Calculated properties

At the HSEsol level, orthorhombic GaScAl<sub>2</sub>O<sub>6</sub> (No. 51) (Pmma ordering, 67% unlike pairs) shows a calculated E<sub>g</sub> of 3.93 eV.
At the MACE-MPA-0 (machine-learned potential) level, orthorhombic Fe<sub>2</sub>Co<sub>3</sub>PdNi<sub>2</sub> (No. 25) shows a bulk modulus B of 182 GPa.
At the EAM (force field) level, L10 AuPd (No. 123) shows a bulk modulus B of 177 GPa.
According to DFT-r2SCAN, tetragonal Sc<sub>2</sub>AlN<sub>3</sub> (No. 119) has a calculated smallest direct gap of 2.783 eV.
According to DFT-r2SCAN, B2 NiMn (No. 221) has a mean atomic volume of 12.5 Å^3/atom. Measurements on it find a volume of 13.23 Å³/atom (diffraction).
At the DFT-PBEsol level, monoclinic In<sub>5</sub>Al<sub>2</sub>N<sub>7</sub> (No. 5) (+0.8% equibiaxial strain in (001)) shows a calculated E<sub>g</sub> of 0.48 eV.
At the optB88-vdW level, orthorhombic SrCaAsI (No. 25) (+1% equibiaxial strain in (001)) shows a direction-averaged hole mass m<sub>h</sub> (harmonic mean) of 0.842 m_e.
At the PW91 level, orthorhombic WMo (No. 47) (biaxially strained by -4.5% in the (100) plane, cell otherwise fixed) shows a mean density of states in a window of roughly ±0.2 eV centred on E<sub>F</sub> of 0.546 states/eV per atom.
At the PW91 level, orthorhombic NiCu<sub>3</sub>Al<sub>4</sub> (No. 47) (+1.2% uniaxial deformation along [100]) (remark: doubtful: the k-mesh, or the interpolation on it, may be too coarse) shows a mean density of states in a window of roughly ±0.2 eV centred on E<sub>F</sub> of 0.223 states/eV per atom.
According to DFT-PBEsol, Hg6Si2O7 (C2/m) (+0.5% uniaxial strain along [010]) has an average electron effective mass of 0.43 m_e.
At the rev-vdW-DF2 level, trigonal Pb<sub>2</sub>CdI<sub>6</sub> (No. 156) (remark: without LO-TO splitting) shows a highest optical phonon frequency at Γ of 131 cm-1.
At the PBE+D3(BJ) level, trigonal HfTiCl<sub>6</sub> (No. 149) (at p = 3 GPa) shows a mean atomic volume of 21.3 Å^3/atom.
At the SevenNet-l3i5 (machine-learned potential) level, tetragonal SnCSi<sub>6</sub> (No. 111) (-1.5% equibiaxial strain in (001)) shows an energy difference ΔE with respect to the unstrained lattice of 3.034 meV/atom and an average in-plane stress (σ<sub>xx</sub> + σ<sub>yy</sub>)/2 (tensile > 0) of -1.698 GPa.
According to PBE0@PBE, trigonal Mg<sub>2</sub>Zn<sub>2</sub>SSe<sub>3</sub> (No. 156) (biaxially strained by +1% in the (0001) plane, cell otherwise fixed) has a calculated smallest direct gap of 3.574 eV.
At the revTPSS level, monoclinic Cu<sub>4</sub>In<sub>3</sub>AlO<sub>8</sub> (No. 10) (-1% uniaxial deformation along [001]) shows a calculated E<sub>g</sub> of 0.61 eV.
At the DFT-PBEsol level, Pt3PdSi4 (Pm) (-1% biaxial strain in the (010) plane) shows a cell length a of 5.519 angstrom, a b lattice parameter of 3.613 angstrom, a lattice constant c of 5.898 angstrom, a ρ<sub>calc</sub> of 11.35 g cm⁻³, an average distance from each atom to its closest neighbor of 2.418 angstrom and a minimum first-shell coordination distance d<sub>min</sub> of Pd of 2.418 angstrom.
At the DFT-HSE06 level, orthorhombic tridymite (SiO2) (C2221) (-0.8% uniaxial strain along [100]) shows a calculated E<sub>g</sub> of 7.33 eV. Experimentally, unstrained SiO2 (amorphous, fused silica) has a band gap of 9.0 eV (298 K).
According to DFT-PBE, a freestanding sheet of Sb<sub>4</sub>Se<sub>3</sub>Te<sub>3</sub> (uniaxially strained by +1.5% along a shortest lattice vector) has an IP of 5.23 eV.
According to RPBE, rhombohedral BaTiO3 (R3m) (+1.6% biaxial strain in the (10-10) plane) has a mean atomic volume of 14.3 Å^3/atom. In experiments on unstrained BaTiO3 (R3m), the volume is 12.84 Å³/atom (diffraction).
According to DFT-PBEsol, rhombohedral Ti<sub>3</sub>VO<sub>6</sub> (No. 146) (+2.25% uniaxial deformation along [11-20]) has an average transverse strain of -0.782 %.
According to DFT-PBEsol, trigonal Cd<sub>4</sub>Hg<sub>2</sub>SeS<sub>5</sub> (No. 156) (+4.5% equibiaxial strain in (11-20)) has a calculated E<sub>g</sub> of 0.00 eV.
According to DFT-PBE, rhombohedral HfNb<sub>4</sub>C<sub>5</sub> (No. 166) has an E<sub>f</sub> of -0.71 eV/atom.
According to DFT-PBE, monoclinic MnFe<sub>5</sub>Sn<sub>2</sub>Ge<sub>2</sub> (No. 8) (+2% uniaxial deformation along [100]) has a maximum first-shell Sn–neighbour separation r<sub>max</sub> of 3.030 angstrom and an average transverse strain of -0.515 %.
According to DFT (LDA), MoCoAl10 (R-3) has a mean atomic volume of 14.5 Å^3/atom.